DFT results

We ran AM05 on the MnSe₅Zn₄(11-20) surface in R3m, #160 (8.2 Å film) and found that its theoretical band gap is 0.8 eV.

We ran vdW-DF-cx on the (11-20) surface of HfWN2 in P-6m2 (5.8 Å film) and found that its theoretical band gap is 0.0 eV.

We ran DFT (PBE) on a two-dimensional crystal of SSe₃SnV and found that its theoretical band gap is 0.0 eV.

When a (1 1 0)-oriented surface of orthorhombic tridymite (O₂Si) in C222₁, #20 (13.1 Å film) is calculated with DFT (PBE), the theoretical band gap is 1.6 eV. In the lab, bulk O2Si (amorphous, fused silica) shows a band gap of 9.0 eV (298 K).

We ran DFT (r2SCAN) on Zn2SSe in P3m1 and found that its theoretical band gap is 2.0 eV.

We ran DFT (PBEsol) on the Cu(1 1 1) surface (12.6 Å film) and found that its theoretical band gap is 0.0 eV. Experimentally, bulk Cu (Fm-3m) has a band gap of 0 eV (a metal, no gap).

When CoPd in R-3m, #166 is calculated with WC, the theoretical band gap is 0.0 eV. Measurements on Pd0.5Co0.5 (alloy) find a band gap of 0 eV (metallic, no gap).

When the HfO₄Sn(1 1 0) surface in I4₁md, #109 (4.8 Å film) is calculated with revPBE, the theoretical band gap is 2.5 eV.